HISS+SOC run on NiAuSnSb (P3m1), (11-20) surface, 6.2 Å film finished: calculated energy gap = 0.00 eV
SG4 run on ScTi3In3 (10-11) surface (P63/m), 7.8 Å film finished: calculated energy gap = 0.00 eV
hybrid DFT (HSE06) run on InGa2Sb3 (Cmc21) finished: calculated energy gap = 0.45 eV
DFT (LDA) run on CuAlSe2 (101) surface (P42/m), 8.3 Å film finished: calculated energy gap = 2.01 eV; vs lab value: bulk CuAlSe2 (chalcopyrite, I-42d): band gap = 2.7 eV (direct)
hybrid DFT (HSE06) run on AlCu, thin (010)-oriented layer, about 8 Å thick (on the ordered crystal's own axes), with Ti for the outermost Al finished: calculated energy gap = 0.00 eV
hybrid DFT (HSE06) run on Cs5CuBi2 (11-20) surface (R-3m), 16.1 Å film finished: calculated energy gap = 0.48 eV
HSEsol run on CdZnSiO4 (P2/m) finished: calculated energy gap = 3.06 eV
hybrid DFT (HSE06) run on LaIrGe2Si (100) surface (I4mm), 4.4 Å film finished: calculated energy gap = 0.00 eV
hybrid DFT (HSE06) run on WAlO4 (Pmmm) finished: calculated energy gap = 0.00 eV
optB88-vdW+U run on CaZnO2 (Pmmn) finished: calculated energy gap = 3.08 eV
hybrid DFT (HSE06) run on YAu2Ga2 (I4/mmm) finished: calculated energy gap = 0.00 eV
DFT-PBEsol run on BaCaSn (010) surface (Pnma), 10.5 Å film finished: calculated energy gap = 0.44 eV
DFT-PBEsol run on YMn6Ge6 (P6/mmm) finished: calculated energy gap = 0.00 eV
hybrid DFT (HSE06) run on CdSnGe2O6 (001) surface (C2/c), 10.5 Å film finished: calculated energy gap = 2.65 eV
hybrid DFT (HSE06) run on Sc4TiN5 (I4/mmm) finished: calculated energy gap = 0.00 eV
hybrid DFT (HSE06) run on BaVF6 (11-20) surface (R-3m), 3.7 Å film finished: calculated energy gap = 3.33 eV
hybrid DFT (HSE06) run on La2PdAl2 (110) surface (C2/m), 8.4 Å film finished: calculated energy gap = 0.00 eV
HSE06+D3 run on Hf3ZrSe6Te2 (Cm) finished: calculated energy gap = 0.47 eV
r²SCAN+SOC run on Pd3In (Pmmn), (100) surface, 9.2 Å film finished: calculated energy gap = 0.00 eV
hybrid DFT (HSE06) run on vacancy-ordered double perovskite Rb2PdBr6 finished: calculated energy gap = 1.63 eV
HISS run on TlSe-type InGaTe2 (100) surface, 4.1 Å film finished: calculated energy gap = 1.04 eV
hybrid DFT (HSE06) run on LuPb2 (101) surface (I4/mmm), 14.5 Å film finished: calculated energy gap = 0.00 eV
PBEsol+DMFT run on HfTi2V2N5 (110) surface (I4/mmm), 4.2 Å film finished: calculated energy gap = 0.00 eV
hybrid DFT (HSE06) run on Fe3RuAl12 (Amm2) finished: calculated energy gap = 0.51 eV
hybrid DFT (HSE06) run on HfGe2BiO8 (100) surface (I-4m2), 3.4 Å film finished: calculated energy gap = 0.00 eV
PBEsol+DMFT run on Cr2AlC (11-20) surface (R-3m), 7.0 Å film finished: calculated energy gap = 0.00 eV; vs lab value: bulk Cr2AlC (MAX phase): band gap = 0 eV (metallic, no gap)
hybrid DFT (HSE06) run on InGa4As2Sb3 (11-20) surface (R3m), 6.4 Å film finished: calculated energy gap = 0.70 eV
HSEsol run on Pb2SeTe (R3m) finished: calculated energy gap = 1.33 eV; vs lab value: PbSe0.5Te0.5 (alloy, Fm-3m): band gap = 0.3 eV (300 K, optical gap)
r²SCAN+SOC run on NbW2Mo8 (001) surface (C2/m), 11.9 Å film finished: calculated energy gap = 0.00 eV
hybrid DFT (HSE06) run on AuCu2In4, (100) film, about 11 Å thick (on the ordered crystal's own axes), with Cd for the outermost In finished: calculated energy gap = 0.00 eV
BEEF-vdW run on TiVO4 (001) surface (Pmma), 9.4 Å film finished: calculated energy gap = 0.00 eV
HSE06+D3(BJ) run on Bi2Sb4Se3Te6 (Cm) finished: calculated energy gap = 0.44 eV